First-principles data

Compound; Space group; Case; Theory; Volume [Å³ per atom]; experiment
Pb3Sr3NaCl13; #146; -; r²SCAN; 29.3; -
MgBi2O6; #162; -; HSE; 16.7; -
VZnO3; #2; -; HSE; 10.8; -
pyrochlore Y2Hf2O7; Fd-3m; -; r2SCAN+U; 13.0; -
MoRuSr2O8; #82; -; r²SCAN; 14.6; -
Bi6Na5Te12; #164; -; r2SCAN+rVV10; 32.6; -
NbTa2C2S; #194; -; r²SCAN; 12.6; -
Y2Te2S; R-3m; -; HSE06+D3; 28.4; -
PaCo2Al; Fm-3m; -; r²SCAN; 16.0; -
GaScSiO5; #62; -; r²SCAN; 12.3; -
Mg4Sb2O9; #165; -; r²SCAN; 10.8; -
Hg2(OH)F3·H2O; P21/m; -; r2SCAN+rVV10; 11.5; -
Co2Ag2O7; #227; -; r²SCAN; 10.1; -
MnTi2O6; Cmmm; -; r²SCAN; 10.0; -
Ti3V2O9; C2/c; -; HSE; 10.3; -
Pt9As8; #225; -; r2SCAN+rVV10; 19.5; -
ZnAlMoO4; P-4m2; -; r²SCAN; 10.2; -
BaSiB2O6; #148; -; r2SCAN+rVV10; 10.9; -
Mo2Ca3Si3O12; #230; -; r2SCAN+U; 11.6; -
ThC2; #139; no spin; r²SCAN; 15.4; ThC2 (C2/c): volume = 14.69 Å³/atom (diffraction)
MgPbCaTe3; #156; -; r²SCAN; 31.2; -
BeAlVO4; Pnma; -; r²SCAN; 8.7; -
V6Al4Ga3Zn10CuN24; #1; -; r²SCAN; 11.2; -
Ru2HfCrLa4O12; #14; -; r²SCAN; 12.8; -
YRuSi; P4/nmm; -; r²SCAN; 19.2; -
GaHg2Ca4KC16; #164; -; r2SCAN+rVV10; 15.3; -
LuI2; #164; -; r2SCAN+D4; 34.6; -
In4S3; #58; -; r²SCAN; 26.1; -
FeReV6; #139; -; r²SCAN; 13.1; -
AlMo8Si15; #99; -; r²SCAN; 13.4; -
Zr6CN5; #12; -; r²SCAN; 12.2; -
KMg7Zn15GaN16; P3m1; -; r2SCANh; 11.3; -